DFT results

We ran DFT (PBEsol) on InBP2 (P-4m2, tetragonal) and found that its energy of formation is 0.05 eV/atom. When alpha-Zr (P63/mmc, hexagonal) is calculated with EAM (force field), the volume is 23.2 Å³/atom. In the lab, Zr (P63/mmc) shows a volume of 23.28 Å³/atom (diffraction). When SbNbP2Br2 (P-6m2, hexagonal) is calculated with PBE+D3(BJ), the density of states within about 0.2 eV of the Fermi level is 0.571 states/eV per atom. We ran DFT (LDA) on Sn3Si2C3 (P3m1, trigonal) and found that its density of states within about 0.2 eV of the Fermi level is 0.188 states/eV per atom. When Mg3NF3 (Pm-3m, cubic) is calculated with DFT (PBEsol), the volume is 10.7 Å³/atom. In experiments on it, the volume is 10.71 Å³/atom (diffraction). When AsAl2BN4 (Cm, monoclinic) is calculated with GW (G0W0 from PBE), the computed smallest direct gap is 2.462 eV. When Hg3S2Se (P3m1, trigonal) (under an applied pressure of 6 GPa) is calculated with PET-OMAD-S (machine-learned potential) (remark: without LO-TO splitting), the top optical phonon is 307 cm-1. When scheelite LaNbO4 (+1% biaxial strain parallel to (001)) is calculated with DFT (PBE), the strain normal to the (001) plane is -0.877 %.